Simulation summary

Task: estimate the MACE-MPA-0 (machine-learned potential) result for Mn₂Au₃ (I4/mmm).
Answer: V/N 17.0 Å³ per atom

Q: What does GGA-PBEsol give for RuAl2 (I4/mmm) (+1.5% biaxial strain in the (100) plane)?
A: The V/N is 13.9 Å³ per atom.

Task: estimate the HSE result for ZrVCu₂Ge₄ (P4mm).
Answer: V/N 15.2 Å³ per atom

Task: estimate the LDA result for 1T-PdS₂.
Answer: V/N 15.9 Å³ per atom
In the lab, PdS2 (Pbca) shows a volume of 18.99 Å³/atom (diffraction).

Task: estimate the PET-OMat-S (machine-learned potential) result for ZrAl3-type Pd₃In (I4/mmm) (-1% biaxial strain in the (001) plane).
Answer: V/N 16.3 Å³ per atom

Task: estimate the r²SCAN result for Ba₄SbTe₂Br (I4/mmm).
Answer: V/N 43.3 Å³ per atom

Task: estimate the TM result for NiAuAg₃In (P-6m2).
Answer: V/N 16.5 Å³ per atom

Q: What does BEEF-vdW give for TiTaNiSi₃ (Amm2)?
A: The V/N is 14.2 Å³ per atom.

Task: estimate the MACE-MPA-0 (machine-learned potential) result for KHgS (C2/m).
Answer: V/N 29.1 Å³ per atom

Q: What does r2SCAN+D3(BJ) give for H6SeSBr2 (R3m) (remark: doubtful: it relaxed to a cell whose proportions differ from the given one's by over 8%)?
A: The V/N is 15.5 Å³ per atom.

Task: estimate the r²SCAN result for Ba₄Hf₃O₁₀ (I4/mmm).
Answer: V/N 15.3 Å³ per atom

Q: What does HSE06+D3 give for Zr₂Sn₃S₂Se₈ (P3m1)?
A: The V/N is 25.8 Å³ per atom.

Q: What does PET-OMat-S (machine-learned potential) give for Fe3AlSiGe (P4/mmm)?
A: The V/N is 11.4 Å³ per atom.

Q: What does GGA-PBEsol give for Cu₂ZnSiSe₄ (Pmn2₁) (-1% biaxial strain in the (010) plane)?
A: The V/N is 20.6 Å³ per atom.

Task: estimate the N12 result for Ag₂HgGeSe₄ (Pmn2₁).
Answer: V/N 26.4 Å³ per atom

Task: estimate the GGA-PBEsol result for InBP2 (P-4m2).
Answer: V/N 17.5 Å³ per atom

Task: estimate the OFR2 result for Ge4Si5C3 (Cm).
Answer: V/N 18.7 Å³ per atom

Task: estimate the r2SCAN+D3(BJ) result for C₆H₄ClNO₂ (P-1) (at 1.5 GPa).
Answer: V/N 9.9 Å³ per atom
In the lab, C6H4ClNO2 (P-1) at ambient pressure shows a volume of 11.04 Å³/atom (90 K, diffraction).

Q: What does GGA-PBEsol give for UNiSb2 (P4/nmm) (remark: not the ground state)?
A: The V/N is 20.6 Å³ per atom.

Q: What does GGA-PBEsol give for ordered YNi₄Si₀.₅Ge₀.₅ (Immm) (-1% biaxial strain in the (001) plane)?
A: The V/N is 13.2 Å³ per atom.

Q: What does r²SCAN give for Sn3Ge2C7 (P3m1)?
A: The V/N is 13.3 Å³ per atom.

Q: What does GGA-PBEsol give for NiAl₃ (Pmmm) (+0.8% biaxial strain in the (001) plane)?
A: The V/N is 13.9 Å³ per atom.

Task: estimate the r2SCAN+rVV10 result for Ge₃Bi₂Te₆ (R3m).
Answer: V/N 30.5 Å³ per atom
In the lab, Ge3Bi2Te6 (R3m) shows a volume of 28.37 Å³/atom (diffraction).

Task: estimate the MACE-MPA-0 (machine-learned potential) result for GaB₃NP₃ (Pm).
Answer: V/N 11.8 Å³ per atom